compound	space group	case	functional	remark	result	measured
magnesium zinc oxide (MgZn2O3)	Imm2, #44	(010) slab, 19.6 Å film	PBE	-	ionization energy 6.1 eV	-
strontium silver oxide (Sr2AgO4)	I4/mmm, #139	-	AM05	-	volume 15 Å³/atom	-
titanium niobium vanadium oxide (Ti2NbVO8)	C222, #21	-	PBEsol	-	density 4.376 g/cm³; mean distance to the nearest neighbour 1.943 Å; lattice constant a 5.404 Å; lattice constant b 9.549 Å; lattice constant c 5.406 Å; mean distance from V to its 6 nearest neighbours 1.959 Å	-
In2AlSb3	I-4m2	-	r²SCAN	-	volume 33 Å³/atom	-
CdHgSeTe	P3m1, #156	(11-20) slab, 6.7 Å film	PBE	doubtful: it includes the strain energy of another functional's geometry	surface energy 0.2 J/m2	-
lithium carbide (LiC)	Immm, #71	neutral C self-interstitial (C_i), 32-atom cell	PBE	-	calculated widest gap near the Fermi level 1.482 eV; calculated gap between filled and empty levels 1.482 eV	-
tantalum vanadium tungsten oxide (TaVW2O11)	R3m, #160	-	r2SCAN+rVV10	doubtful: it includes the strain energy of another functional's geometry	energy of formation -2.4 eV/atom	-
NaAgH2F4	C2/m, #12	-	SCAN	doubtful: it includes the strain energy of another functional's geometry	energy of formation -1.9 eV/atom	-
AgCoGaO3	Pmn21	(100) surface, 6.0 Å film	PBE	-	surface energy 0.4 J/m2	-
PtNiGeSi	P21/m	(010) surface, 5.3 Å film	PBE	-	work function 4.5 eV	-
γ-InSe	R3m, #160	2D slab, 1 layer	rev-vdW-DF2	-	electron affinity 4.7 eV	InSe (layered, R3m): electron affinity 4.45 eV (few layers)
zinc cadmium mercury sulfide (Zn3Cd2HgS6)	Pm, #6	-	PBE0	-	calculated band gap 2.9 eV	-
ordered GaP0.4As0.6	Imm2, #44	(100) slab, 3.9 Å film	r²SCAN	-	electron affinity 3.6 eV	-
WMo3S4Te4	Pm, #6	neutral Mo monovacancy (VMo) (site 2 of 3), 24-atom cell	rev-vdW-DF2	-	calculated gap between filled and empty levels 0.000 eV	-
low cristobalite (SiO2)	-	(001) slab, 8.6 Å film	HSE06@PBE	-	electron affinity 3.7 eV	SiO2 (phase not stated): electron affinity 0.9 eV
tungsten ruthenium oxide (WRu3O8)	P2/m, #10	-	PET-OMat-S (machine-learned potential)	-	shear modulus (Hill average) 100.0 GPa; Young's modulus (Hill average) 263.4 GPa	-